Simulation summary

## Ni₂B [I4/mcm]
PBE+D3 results
heat of formation: -0.33 eV per atom
measured: formation enthalpy = -63.8 kJ/mol (tetragonal, 298 K)

## BiTaO₄ [Pnna]
PBE0 results
atomic volume: 13.9 Å^3/atom
measured: volume = 13.72 Å³/atom (diffraction)

## paraguanajuatite (Bi₂Se₃)
OFR2 results
v_L: 2.69 km s⁻¹
transverse elastic wave velocity: 1.57 km s⁻¹
θ_Debye: 162 K
measured: Debye temperature = 182 K

## NaVSi₂O₆ pyroxene
HSE06+D3 results
heat of formation: -2.82 eV per atom

## KBaB5O9 [P21/c], on the r2SCAN structure
LAK results
theoretical band gap: 5.28 eV

## MgNi₃C [Pm3̄m]
optB86b-vdW results
v_L: 6.32 km s⁻¹
transverse elastic wave velocity: 2.95 km s⁻¹
θ_Debye: 432 K
measured: Debye temperature = 287 K (cubic anti-perovskite)

## tetragonal CsAuCl₃ perovskite
LAK results
cell length a: 7.527 Å
lattice parameter c: 10.987 Å
measured: a = 7.495, c = 10.88 Å (tetragonal distorted perovskite, powder X-ray diffraction)

## uvarovite garnet Ca₃Cr₂Si₃O₁₂
optB86b-vdW results
remark: in its own antiferromagnetic order
net magnetization: 0.00 μ_B/atom

## PbTaSe₂ [P6̄m2]
r2SCAN0 results
atomic volume: 24.1 Å^3/atom
measured: volume = 23.96 Å³/atom (diffraction)

## calcite-type CoCO₃
HSE06 results
theoretical band gap: 4.43 eV

## EuB₆ [Pm3̄m]
r2SCAN results
isotropic Poisson's ratio: 0.206
C11: 456 GPa
C12: 10.2 GPa
C13: 10.2 GPa
C33: 456 GPa
C44: 72.8 GPa
measured: C11 = 415 GPa (single crystal, 200 K, ultrasonic), C12 = 42 GPa (single crystal, 200 K, ultrasonic), C44 = 60 GPa (single crystal, 200 K, ultrasonic)

## mullite-type BiMn₂O₅
revPBE+D3 results
remark: D3 may have made this false
high-frequency relative permittivity: 9.76

## rocksalt EuTe [Fm3̄m]
PBE results
heat of formation: -1.69 eV per atom
measured: formation enthalpy = -389.9 kJ/mol

## c-BAs
r2SCANh results
atomic volume: 13.6 Å^3/atom
measured: volume = 13.63 Å³/atom (diffraction)

## zinc-blende ZnS [F-43m]
optB86b-vdW results
remark: without LO-TO splitting
highest phonon wavenumber at q = 0 (without LO–TO splitting): 270 cm-1
measured: highest zone-centre phonon = 277 cm⁻¹ (Raman scattering at room temperature)

## calcite-type GaBO₃
LAK results
heat of formation: -2.36 eV per atom

## hcp Tm [P63/mmc]
PBE results
cell length a: 3.561 Å
lattice parameter c: 5.528 Å
measured: a = 3.54 Å (hexagonal)

## zinc-blende GaSb [F-43m], on the r2SCAN+rVV10 structure
AFQMC results
energy required to separate the solid into free neutral atoms: 3.11 eV per atom
measured: cohesive energy = 138.9 kcal/mol (atomization energy per formula unit)

## MgO [Fm-3m]
RPBE results
heat of formation: -2.51 eV per atom
measured: formation enthalpy = -601.5 kJ/mol (periclase, 298 K, assessed for consistency with phase equilibria)

## paraelectric SbSI
r2SCAN results
unit-cell parameter b: 4.115 Å
lattice parameter c: 10.528 Å
measured: a = 8.533, b = 4.104, c = 10.142 Å (powder, 300 K, synchrotron XRD, on the paper's own axes)

## SbSeI [Pnma], r2SCAN+rVV10 optimized structure
an optimally tuned hybrid with spin-orbit coupling results
theoretical minimum direct band gap: 2.10 eV

## AuSe [C2/m]
PBE results
theoretical minimum direct band gap: 1.23 eV

## rock-salt NaBr [Fm-3m]
RPBE results
bulk elastic modulus: 16 GPa
measured: bulk modulus = 19.9 GPa (rocksalt, 293 K)

## cubic CoO [Fm3̄m]
r2SCAN results
theoretical band gap: 0.83 eV

## zincblende HgSe [F4̄3m]
vdW-DF3-opt2 results
v_L: 2.85 km s⁻¹
transverse elastic wave velocity: 1.24 km s⁻¹
θ_Debye: 132 K
measured: Debye temperature = 151 K

## K₃NaSn₃Se₈ [P4/nbm]
PBEsol results
heat of formation: -0.75 eV per atom

## IrO₂ [P4₂/mnm]
BEEF-vdW results
cell length a: 4.551 Å
lattice parameter c: 3.194 Å
measured: a = 4.49, c = 3.14 Å (rutile)

## Ca₄PrO(BO₃)₃ [Cm]
HSE06+D3 results
atomic volume: 12.5 Å^3/atom
measured: volume = 13.05 Å³/atom (296 K, diffraction)

## NaCl-type PrAs
RPBE results
cell length a: 6.143 Å
measured: a = 6.01 Å (NaCl type, 298 K)

## Sc₂Co [I4/mcm]
revPBE results
Sc spin moment: 0.00 μB
Co spin moment: 0.00 μB

## β-FeSi₂
optB88-vdW results
v_L: 8.25 km s⁻¹
transverse elastic wave velocity: 4.97 km s⁻¹
θ_Debye: 703 K
measured: Debye temperature = 630 K (0 K, calorimetric, heat capacity)

## skutterudite CeRu₄Sb₁₂
PBE results
C33: 196 GPa
C44: 45.5 GPa
C66: 45.5 GPa